Crystal	Symmetry	Theory	Remark	Result	measured
perovskite NdNiO$_{3}$	Pnma	HSE06 hybrid DFT	4f levels left out	computed energy band gap 0.00 eV	NdNiO3 (insulating perovskite, P21/c): band gap 0.2 eV (optical measurement)
orthorhombic intermetallic Ba$_{3}$MgZn	Cmcm	r2SCAN meta-GGA	-	bulk elastic modulus 14 GPa	-
monoclinic lanthanum zirconium telluride LaZrTe$_{3}$	C2/m	r²SCAN+rVV10	-	net spin moment 0.00 μB per atom	-
Cu4GaSn	Cmcm	r2SCAN meta-GGA	-	Cu 3d partial density of states at the Fermi level per eV per Cu atom 0.098; Ga 4s partial density of states at the Fermi level per eV per Ga atom 0.052; Ga 4p partial density of states at the Fermi level per eV per Ga atom 0.49; Sn 5s partial density of states at the Fermi level per eV per Sn atom 0.076; Sn 5p partial density of states at the Fermi level per eV per Sn atom 0.39	-
trigonal InSb$_{4}$Te$_{7}$	P$\bar{3}$m1	r²SCAN+rVV10	-	average QTAIM atomic volume of In 22.3 Å3; average QTAIM atomic volume of Sb 25.9 Å3; average QTAIM atomic volume of Te 37.2 Å3	-
MnAuSb2	Pm	r2SCAN meta-GGA	-	formation energy per atom -0.06 eV atom⁻¹	-
CeNiRu2B2	Cmmm	r2SCAN meta-GGA	-	ε$_{2}$^inter(3 eV) 18; ε$_{2}$^inter(5 eV) 8.9	-
monoclinic GdMnTeO$_{6}$	C2/c	r²SCAN+U	-	electron occupation of the 5d subshell per gadolinium atom 1.0; occupied Gd 5d band centre relative to the VBM -4.30 eV; electron occupation of the 4f subshell per gadolinium atom 7.1; occupied Gd 4f band centre relative to the VBM -3.89 eV; electron occupation of the 3d subshell per manganese atom 4.9; occupied Mn 3d band centre relative to the VBM -3.96 eV	-
CaCrO(PO4)	C2/c	r²SCAN+U	-	Néel temperature 39 K; magnetic ordering temperature in the mean-field approximation 149 K; paramagnetic Curie–Weiss temperature -145 K; total magnon bandwidth W$_{mag}$ 26 meV; spin-wave velocity along the fastest direction 13 km s⁻¹; magnon velocity (minimum) 1.9 km s⁻¹	-
orthorhombic intermetallic Sc$_{8}$GaAl$_{2}$	Immm	r2SCAN meta-GGA	-	electron occupation of the 3p subshell per aluminum atom 2.8; aluminum 3p band centre (filled states only, Fermi level at zero) -1.92 eV	-
monoclinic tantalum nickel germanide Ta$_{2}$NiGe	P2$_{1}$/m	r2SCAN meta-GGA	-	electron occupation of the 4p subshell per germanium atom 3.2; germanium 4p band centre (filled states only, Fermi level at zero) -3.99 eV	-
tetragonal intermetallic Y$_{5}$IrZn$_{4}$	P4/mmm	r2SCAN meta-GGA	-	modulus of rigidity (G) 37.6 GPa; Young's modulus 96.7 GPa; ν 0.28; ρ 6.77 g/cc; hydrostatic bulk modulus 74.7 GPa; universal anisotropy index A^U 0.59	-